With HSE06, we obtain for MgSbSe2I (space group C2/m) a calculated minimum direct band gap of 1.921 eV.

Calculations on LiIBr2 (space group No. 194) with LDA (VWN) yield a calculated minimum direct band gap of 0.551 eV.

With rVV10, we obtain for ordered Sn0.75Ge0.25S (space group No. 6) a calculated minimum direct band gap of 1.238 eV. When Sn0.75Ge0.25S (Pnma) is measured, the smallest direct gap is 1.31 eV (nanostructure, diffuse reflectance).

Calculations on YInO3 (space group No. 33) with HSE06 yield a calculated minimum direct band gap of 4.226 eV.

With HSEsol, we obtain for MgAgCl3 (space group No. 162) (+2.4% biaxial strain in (11-20), no Poisson relaxation) a calculated minimum direct band gap of 4.482 eV.

Calculations on K2HgSnSe4 (space group I-42m) (at 4 GPa) with WC yield a calculated minimum direct band gap of 1.615 eV.

Calculations on InAl2GaAs2Sb2 (space group Pm) (-1.5% biaxial strain in the (010) plane) with GW (G₀W₀@r²SCAN) yield a calculated minimum direct band gap of 0.842 eV.

Calculations on CdZn2In2O6 (space group No. 160) (-3% isotropic strain within the (11-20) plane) with r²SCAN+D3(BJ)-ATM yield a calculated minimum direct band gap of 0.936 eV.

Calculations on B4PAsSb2 (space group Pmm2) with r2SCAN yield a calculated minimum direct band gap of 0.397 eV.

With vdW-DF3-opt1, we obtain for BaK2SnS2Se2 (space group No. 5) a calculated minimum direct band gap of 1.937 eV.

Calculations on ordered ZnSn0.5Si0.5N2 (space group No. 82) (-2% isotropic strain within the (001) plane) with DD-RSH-CAM yield a calculated minimum direct band gap of 3.422 eV.

With MN15, we obtain for AlB2N3 (space group Imm2) a calculated minimum direct band gap of 6.497 eV.

Calculations on Au2Tl2I3Br5 (space group P1) with HSE06 yield a calculated minimum direct band gap of 1.299 eV.

With r²SCANh+SOC, we obtain for Mg2Zn5S5Te2 (space group No. 160) a calculated minimum direct band gap of 1.027 eV.

Calculations on anatase TiO2 (space group No. 141) (under uniaxial strain of +1.5% in the [110] direction, other dimensions fixed) with PBEsol yield a calculated minimum direct band gap of 2.374 eV. In experiments on unstrained TiO2 (anatase, I41/amd), the smallest direct gap is 3.5 eV.

With HSE06, we obtain for ScAl2N3 (space group P3m1) a calculated minimum direct band gap of 4.254 eV.

Calculations on K2LiScI2Br4 (space group No. 87) (-1.5% isotropic strain within the (110) plane) with LDA yield a calculated minimum direct band gap of 2.689 eV.

Calculations on CdZn5Te6 (space group Pmm2) with M08-HX yield a calculated minimum direct band gap of 4.681 eV.

Calculations on CdTe (-1.6% uniaxial strain parallel to [110]) with HSE06 yield a calculated minimum direct band gap of 1.454 eV, a total energy per atom referenced to zero strain of 1.195 meV/atom and a stress along the uniaxial loading direction (positive for tension) of -0.675 GPa. In experiments on unstrained CdTe (F-43m), the band gap is 1.45 eV (298 K).

With HSE06, we obtain for SnTaNbO6 (space group No. 8) (+0.5% isotropic strain within the (001) plane) a calculated minimum direct band gap of 3.818 eV, a total energy per atom referenced to zero strain of 0.503 meV/atom and a mean biaxial stress (tension positive) of 0.967 GPa.

With HSE06, we obtain for ordered CdS0.75Te0.25 (space group No. 38) a calculated minimum direct band gap of 1.135 eV.

With DD-RSH-CAM, we obtain for BeSe (space group P-3m1) (on the lattice of BeS) a calculated minimum direct band gap of 5.528 eV. As measured, unstrained BeSe (zincblende, F-43m) has a smallest direct gap of 5.5 eV (direct gap at zone centre).

With WC, we obtain for NaAuICl (space group No. 160) a calculated minimum direct band gap of 2.596 eV.

With HSE06, we obtain for ordered AlP0.5As0.25Sb0.25 (space group No. 115) a calculated minimum direct band gap of 1.546 eV.

Calculations on SrCu2O4 (space group No. 53) (in the CaCu2O4 lattice) with PBEsol yield a calculated minimum direct band gap of 0.738 eV.

Calculations on CO2 (space group No. 96) with HSE06@PBE yield a calculated minimum direct band gap of 9.193 eV.

Calculations on Cs2K2BeAs2 (space group R-3m) with HSE06 yield a calculated minimum direct band gap of 1.509 eV.

Calculations on Ba2SnPbO6 (space group No. 12) (-2% uniaxial strain parallel to [100]) with PBEsol+D3(BJ) yield a calculated minimum direct band gap of 0.633 eV.

With HSE06, we obtain for NiAs-type MgTe ([1-100]–[11-20] shear strain: +3%) a calculated minimum direct band gap of 2.703 eV. When unstrained MgTe (F-43m) is measured, the band gap is 3.67 eV (2 K).

Calculations on Cs4BeBi2 (space group No. 166) with HSE06 yield a calculated minimum direct band gap of 1.317 eV.

With HSE06+D3, we obtain for ScInS3 (space group P21/m) a calculated minimum direct band gap of 2.947 eV.

Calculations on HfAuIn (space group No. 216) with PBE0 yield a calculated minimum direct band gap of 1.818 eV.